Calculated properties

compound & space group & expt. & functional & result \\
\hline
CaCoSi2O6 & C2/c & ordered moment 3.3 μB (for Co, neutron powder diffraction) & r2SCAN+U & max. atomic moment 2.63 μ_B; net magnetization 0.00 T; energy by which FM order is favored over the best competing order -2 meV per magnetic atom \\
VMnNi2Sb2 & P-4m2 & - & PBE & max. atomic moment 3.74 μ_B; net magnetization 0.68 T; modulus of the electron spin polarization P(E$_F$) 98 %; energy by which FM order is favored over the best competing order 77 meV per magnetic atom \\
VI$_2$ & No. 164 & - & PBE+D3 & max. atomic moment 2.50 μ_B; net magnetization 0.00 T; energy by which FM order is favored over the best competing order -38 meV per magnetic atom \\
KMn$_2$P$_2$ & No. 62 & - & r2SCAN & max. atomic moment 3.75 μ_B; net magnetization 0.00 T; modulus of the electron spin polarization P(E$_F$) 0.0 %; energy by which FM order is favored over the best competing order -111 meV per magnetic atom \\